Computed values

| Crystal | Space group | Case | Functional | Remark | Result | measured |
|---|---|---|---|---|---|---|
| β-gallium monosulfide | No. 194 | - | optB86b-vdW | doubtful: it includes the strain energy of another functional's geometry | energy of formation -0.76 eV/atom | formation enthalpy -194.1 kJ/mol (298 K) |
| WMoN2 | Imm2 | - | rev-vdW-DF2 | - | density of states within about 0.2 eV of the Fermi level 0.420 states/eV per atom | - |
| tin ditelluride | No. 227 | - | DFT (PBE) | - | density of states within about 0.4 eV of the Fermi level 0.630 states/eV per atom | - |
| ScTaSnAs | No. 59 | - | DFT (PBEsol) | - | calculated band gap 0.00 eV | - |
| HgCdTe2 | No. 160 | - | rev-vdW-DF2 | - | energy relative to the P-4m2 order -0.885 meV/atom | - |
| LaGa2N3 | No. 164 | - | DFT (PBEsol) | - | bulk modulus 162 GPa | - |
| In2PSb | No. 115 | - | RPBE | doubtful: it includes the strain energy of another functional's geometry | energy of formation -0.15 eV/atom | - |
| zinc-blende gallium mononitride | No. 216 | under uniaxial strain of +1.5% in the [001] direction | DFT (PBE) | - | lowest optical phonon at the zone centre (negative if imaginary) 507.6 cm⁻¹; mean electronic relative permittivity 6.181; long-wavelength refractive index (mean over directions) 2.486 | unstrained GaN (zinc blende, F-43m): electronic permittivity 5.35 (single crystal, 300 K); unstrained GaN (zincblende, F-43m): refractive index 2.5 (at 413 nm) |
| titanium(IV) selenide | - | two-dimensional (2D) nanosheet, same cell size and shape as TiS2 | DFT (PBE) | - | mean distance to the nearest neighbour 2.541 Å; height between the outermost atoms 3.211 Å; mean distance from the Se site to its 3 nearest neighbours 2.541 Å | - |
| gallium monotelluride | - | two-dimensional (2D) nanosheet, in-plane εxx = εyy = +3% | r2SCAN meta-GGA | - | electron affinity 3.93 eV | - |
| LiNiAl2 | No. 225 | pressurized to 2 GPa | DFT (PBE) | - | volume 12.5 Å³/atom | - |
| CrNbO4 | Cmmm | - | DFT (PBE) | - | lowest optical phonon at the zone centre (negative if imaginary) -100.3 cm⁻¹ | - |
| GaAlN2 | No. 156 | - | PBE0@PBE | - | calculated smallest direct gap 4.732 eV | - |
| PbBiO2Cl | No. 63 | - | DFT (PBEsol) | - | volume 19.2 Å³/atom | volume 19.49 Å³/atom (diffraction) |
| molybdenum(IV) selenide | - | two-dimensional (2D) nanosheet | DFT (PBEsol) | - | electron affinity 3.79 eV | - |
| InGaAlN3 | No. 156 | - | DFT (PBE) | - | calculated smallest direct gap 0.702 eV | - |
| Ru2RhAl | P2/m | at 5 GPa | DFT (PBEsol) | - | volume 13.2 Å³/atom | - |
| NiGa4 | No. 139 | - | r2SCAN meta-GGA | - | energy of formation -0.15 eV/atom | - |
| Li6CaCl8 | No. 225 | - | MACE-MPA-0 (machine-learned potential) | - | longitudinal speed of sound in a polycrystal 5.088 km/s; transverse speed of sound in a polycrystal 2.921 km/s; elastic Debye temperature 359.2 K | - |
| O'3-sodium manganese(III) oxide | - | - | DFT (PBEsol) | - | mean electron mass 2.77 m_e | - |
| MnGeO3 | R3c | -3.6% biaxial strain in the (0001) plane | MACE-MPA-0 (machine-learned potential) | - | energy relative to the unstrained cell 34.27 meV/atom; mean in-plane stress, positive in tension -14.66 GPa | - |
| InGaSe2 | R3m | - | MACE-MPA-0+D3(BJ) (machine-learned potential) | without LO-TO splitting | top optical phonon 258 cm-1 | - |
| titanium(IV) oxide | No. 180 | - | SevenNet-0 (machine-learned potential) | - | energy of formation -3.05 eV/atom | TiO2 (phase not stated): formation enthalpy -3.264 eV/atom (298 K) |
| Ba3IrMn2O9 | No. 160 | -4.5% biaxial strain parallel to (0001) | SCAN | - | net moment 0.07 μB/atom | - |